Computed values

Crystal & Symmetry & System & Method & Remark & Result & experiment \\
\hline
In5Te6 & C2/m & -4.5% biaxial strain in the (010) plane & v2-sregTM & - & density of states within about 0.4 eV of the Fermi level 0.288 states/eV per atom & - \\
La$_{2}$S$_{2}$Te & P$\bar{3}$m1 & - & PET-OMat-S (machine-learned potential) & - & volume 31 Å³/atom & - \\
Mg$_{2}$PbSnSe$_{4}$ (magnesium lead tin selenide) & P2/m & - & GGA-PBEsol & - & formation energy -0.8 eV/atom & - \\
Mo$_{2}$GaC MAX phase & P6$_{3}$/mmc & uniaxial [11$\bar{2}$0] strain of -0.75% & PBEsol+DMFT & - & largest lasting moment of a d shell in the paramagnet 0.130 μB; largest instantaneous moment of a d shell 1.746 μB; mass enhancement of the quasiparticles 1.102 & - \\
COSe & R3m & - & rVV10 & - & bulk modulus 9 GPa & - \\
MgCdBeSnS$_{4}$ & I$\bar{4}$ & - & GGA-PBEsol & - & calculated smallest direct gap 1.500 eV & - \\
OsS$_{2}$Br$_{12}$ & C2/m & same cell size and shape as OsSe$_{2}$Br$_{12}$ & r2SCAN meta-GGA & - & largest spin moment on one atom 1.294 μB & - \\
Sn$_{3}$SSe$_{3}$Te$_{2}$ & P3m1 & P3m1 ordering, 0% unlike pairs & r2SCAN+rVV10 & - & density of states within about 0.4 eV of the Fermi level 0.215 states/eV per atom & - \\
PbGe2F6 & C2/m & - & r2SCAN meta-GGA & - & hole mass (harmonic mean over directions) 1.402 m_e & - \\
Y2Cr2CSi2 & C2/m & - & r2SCAN meta-GGA & - & density of states within about 0.2 eV of the Fermi level 0.368 states/eV per atom & - \\
GeBi$_{6}$Te$_{10}$ & R$\bar{3}$m & -2.4% (0001) biaxial strain & PET-MAD-S 1.6+D3(BJ) (machine-learned potential) & - & energy relative to the unstrained cell 7.322 meV/atom; mean in-plane stress, positive in tension -1.508 GPa & - \\
Sr$_{3}$Ta$_{2}$TiO$_{9}$ (strontium tantalum titanium oxide) & P$\bar{3}$m1 & - & PBEsol+DMFT & - & calculated band gap 0.0 eV & - \\
Heusler MnCo2Si & Fm-3m & -1.6% biaxial strain in the (001) plane & GGA-PBEsol & - & density 7.869 g/cm³; mean distance to the nearest neighbour 2.397 Å; shortest distance from Si to its first shell of neighbours 2.397 Å; longest distance from Si to its first shell of neighbours 2.397 Å; strain normal to the (001) plane 1.904 % & - \\
PdNi$_{2}$InSb (palladium nickel indium antimonide) & P3m1 & - & GGA-PBEsol & - & density of states within about 0.2 eV of the Fermi level 0.534 states/eV per atom; shear modulus (Hill average) 50.77 GPa; Young's modulus (Hill average) 136.0 GPa; elastic constant C11 216.0 GPa; elastic constant C12 139.0 GPa; elastic constant C13 80.91 GPa & - \\
BeCd$_{4}$Se$_{3}$Te$_{2}$ & Imm2 & same cell size and shape as BeZn$_{4}$Se$_{3}$Te$_{2}$ & GGA-PBEsol & - & calculated band gap 1.0 eV & - \\
Y6Cu2ZnAg3 & I4mm & - & GGA-PBEsol & - & elastic constant C33 109.4 GPa; elastic constant C44 39.91 GPa; Poisson's ratio (Hill average) 0.307; longitudinal speed of sound in a polycrystal 4.237 km/s; transverse speed of sound in a polycrystal 2.236 km/s; elastic Debye temperature 266.3 K & - \\
MgLi$_{2}$SiS$_{4}$ & I$\bar{4}$2m & - & HSEsol & - & calculated band gap 4.2 eV & - \\
Sr-Mn-Al compound SrMnAl$_{6}$ & P4/mmm & - & DFT-LDA & - & density of states within about 0.2 eV of the Fermi level 0.577 states/eV per atom; spin polarisation near the Fermi level -34.21 %; largest spin moment on one atom 2.113 μB; magnetocrystalline anisotropy (positive for an easy axis) -0.020 meV/atom; magnetocrystalline anisotropy per volume (positive for an easy axis) -0.168 MJ/m³; orbital moment of the most magnetic element 0.041 μB & - \\
CrPt6Cu & P4/mmm & P4/mmm order with 33% unlike pairs & GGA-PBEsol & - & net magnetic moment 0.2 μB/atom & - \\
FeSi-type ruthenium monosilicide & P2$_{1}$3 & uniaxial [110] strain of +1.6% & N12-SX & - & calculated smallest direct gap 0.915 eV & unstrained RuSi (P213): band gap 0.26 eV (electrical transport) \\
C$_{2}$F$_{6}$Hg$_{2}$O$_{6}$S$_{2}$ & P$\bar{1}$ & under 3 GPa pressure & DD-RSH-CAM & - & calculated smallest direct gap 6.534 eV & - \\
LaZrC$_{2}$ (lanthanum zirconium carbide) & R$\bar{3}$m & - & GGA-PBEsol & - & formation energy -0.2 eV/atom & - \\
Mn$_{2}$FeGe (manganese iron germanide) & P4/mmm & - & PBEsol+DMFT & - & largest lasting moment of a d shell in the paramagnet 2.143 μB; largest instantaneous moment of a d shell 2.739 μB & - \\
ScInS$_{2}$ (scandium indium sulfide) & P6$_{3}$/mmc & - & r2SCAN meta-GGA & - & hole mass (harmonic mean over directions) 0.298 m_e & - \\
CdIn$_{2}$SiO$_{6}$ & R3 & uniaxial [0001] strain of +4.5% & DFT-LDA & - & calculated band gap 1.1 eV & - \\
Bi$_{2}$AsSeCl & I$\bar{4}$m2 & under 0.5 GPa pressure & TPSS & - & volume 28 Å³/atom & - \\
GaB$_{4}$P$_{4}$Sb & Imm2 & - & HSE06 hybrid DFT & doubtful & calculated smallest direct gap 0.397 eV & - \\
Mg$_{6}$SnO$_{8}$ (magnesium tin oxide) & Fm$\bar{3}$m & - & r2SCAN-L & - & volume 10 Å³/atom & - \\
LaCrCl$_{2}$F$_{4}$ & I4/mmm & - & DFT-LDA & - & volume 22 Å³/atom & - \\
B6PBi3Sb2 & P3m1 & +1.6% uniaxial strain along [1-100] & GGA-PBEsol & - & energy relative to the unstrained cell 2.431 meV/atom; uniaxial stress, positive in tension 2.781 GPa & - \\
CdZr$_{3}$C$_{2}$ (cadmium zirconium carbide) & P6$_{3}$/mmc & - & r2SCAN meta-GGA & - & density of states within about 0.4 eV of the Fermi level 0.440 states/eV per atom & - \\
CoNiCu & I4mm & - & GGA-PBEsol & - & density of states within about 0.2 eV of the Fermi level 0.916 states/eV per atom; mean Fermi velocity 3.118 10⁵ m/s; spin polarisation near the Fermi level -62.98 %; largest spin moment on one atom 1.614 μB; energy relative to the P4/nmm structure 53.50 meV/atom & - \\